Within PET-OMat-S (machine-learned potential), Co3Ni2Si10 (space group I4/mmm) is found to have an E_f of -0.44 eV per atom.
Ca2Cu3O4Cl2 (space group I4/mmm) was studied in r²SCAN (remark: doubtful: it includes the strain energy of another functional's geometry), where its E_f equals -1.69 eV per atom.
Within r²SCAN, BaSrHfTiO6 (space group F-43m) is found to have an E_f of -3.53 eV per atom.
ordered GaSe0.75S0.25 (space group P3m1) was studied in LDA (remark: doubtful: it includes the strain energy of another functional's geometry), where its E_f equals -0.57 eV per atom.
Within PBE, Hf3Zr3N4 (space group C2/m) is found to have an E_f of -1.46 eV per atom.
Within PBE, CuAlTe2 (space group R-3m) is found to have an E_f of -0.14 eV per atom.
ordered GeS0.25Se0.75 (space group Pmmm) was studied in r²SCAN, where its E_f equals -0.13 eV per atom.
Within LDA, Ba3PbTa2O9 (space group P-3m1) (remark: doubtful: it includes the strain energy of another functional's geometry) is found to have an E_f of -3.04 eV per atom.
TiTa (space group P-3m1) was studied in rSCAN, where its E_f equals 0.16 eV per atom.
HfTiO4 (space group P4/nbm) (started as Pban) was studied in PBE, where its E_f equals -3.28 eV per atom. In the lab, HfTiO4 (orthorhombic alpha-PbO2 type, disordered, Pbcn) shows a formation enthalpy of -2034 kJ/mol (powder, 298 K, oxide-melt solution calorimetry with tabulated oxide enthalpies).
cubic SrVO3 (space group Pm-3m) was studied in RPBE (remark: doubtful: it includes the strain energy of another functional's geometry), where its E_f equals -2.54 eV per atom.
Hf2ZrTiO8 (space group P-42m) was studied in SevenNet-l3i5 (machine-learned potential), where its E_f equals -3.33 eV per atom.
Within PET-MAD-S 1.6 (machine-learned potential), Rb4GaTaF12 (space group P-3m1) is found to have an E_f of -3.27 eV per atom.
SiWO4 (space group Cmmm) was studied in r2SCAN+D3(BJ), where its E_f equals -2.42 eV per atom.
Pb2HfSnO6 (space group Amm2) was studied in PBEsol, where its E_f equals -2.08 eV per atom.
Within r²SCAN, Cs3La3Si2I4 (space group Cc) is found to have an E_f of -1.13 eV per atom.
TiTaAlC (space group P-6m2) was studied in r²SCAN (remark: doubtful: it includes the strain energy of another functional's geometry), where its E_f equals -0.76 eV per atom.
InSc3O6 (space group Cm) was studied in LDA (remark: doubtful: it includes the strain energy of another functional's geometry), where its E_f equals -3.33 eV per atom.
Pb3ZnSeTe3 (space group R3m) was studied in AM05, where its E_f equals -0.24 eV per atom.
RuCoPdSi6 (space group I4mm) was studied in PBE, where its E_f equals -0.33 eV per atom.
Within MACE-MPA-0 (machine-learned potential), PdCo (space group R-3m) is found to have an E_f of 0.10 eV per atom.
Within PET-OMat-S (machine-learned potential), B2AsSb (space group R3m) is found to have an E_f of 0.26 eV per atom.
La2ScAlO6 (space group P4/mmm) was studied in PBEsol, where its E_f equals -3.38 eV per atom.
NbTi4N5 (space group R-3m) was studied in AM05 (remark: doubtful: it includes the strain energy of another functional's geometry), where its E_f equals -1.91 eV per atom.
Within LDA, SnGeO2S2 (space group Cmmm) is found to have an E_f of -0.95 eV per atom.
Ag2BiAsSnS6 (space group P312) was studied in SevenNet-l3i5 (machine-learned potential), where its E_f equals -0.15 eV per atom.
MnFeCo2Pt2Ni2 (space group P4/mmm) was studied in MACE-MPA-0 (machine-learned potential), where its E_f equals -0.13 eV per atom.
Sn2GeC (space group P-4m2) was studied in SevenNet-0 (machine-learned potential) (remark: doubtful: it relaxed to a cell whose proportions differ from the given one's by over 8%), where its E_f equals 0.62 eV per atom.
Within PBEsol, SnCdHgSe3 (space group P3m1) is found to have an E_f of -0.28 eV per atom.
Within SevenNet-l3i5 (machine-learned potential), α-MnTe (space group P63/mmc) (remark: not the ground state) is found to have an E_f of -0.13 eV per atom. Experimentally, it has a formation enthalpy of -26.6 kcal/mol (298 K, calorimetry).
Zn6S5Te (space group P3m1) was studied in PET-OMat-S (machine-learned potential), where its E_f equals -0.72 eV per atom.
Within PET-OMat-S (machine-learned potential), NaLiSb2Se4 (space group Cm) is found to have an E_f of -0.62 eV per atom.